Simulation summary

compound & symmetry & system & method & remark & result & lab value \\
\hline
delafossite AgInO2 & R-3m & +2% uniaxial strain along [11-20] & PBEsol & - & lattice parameter c 18.76 angstrom; mass per unit volume 7.185 g/cm3; mean nearest-neighbor separation 2.090 angstrom; shortest In–neighbor distance in the first coordination shell 2.165 angstrom; first-shell In bond distance (max.) 2.187 angstrom; mean strain normal to the load axis -0.516 % & unstrained AgInO2 (R-3m): a = 3.277, c = 18.878 Å (diffraction) \\
SrCoF$_6$ & No. 166 & uniaxially strained by +2.25% along [1$\bar{1}$00] & r2SCAN & - & lattice parameter c 6.849 angstrom; mass per unit volume 4.260 g/cm3; mean nearest-neighbor separation 1.943 angstrom; shortest F–neighbor distance in the first coordination shell 1.844 angstrom; first-shell F bond distance (max.) 1.848 angstrom; mean strain normal to the load axis -0.730 % & - \\
GaGeO$_3$ & No. 162 & uniaxially strained by -1.2% along [11$\bar{2}$0] & r2SCAN & - & lattice parameter c 5.863 angstrom; mass per unit volume 5.111 g/cm3; mean nearest-neighbor separation 1.818 angstrom; shortest O–neighbor distance in the first coordination shell 1.781 angstrom; first-shell O bond distance (max.) 1.976 angstrom; mean strain normal to the load axis 0.354 % & - \\
PtHgS2 & P3m1 & - & PBEsol & doubtful & lattice parameter c 8.419 angstrom & - \\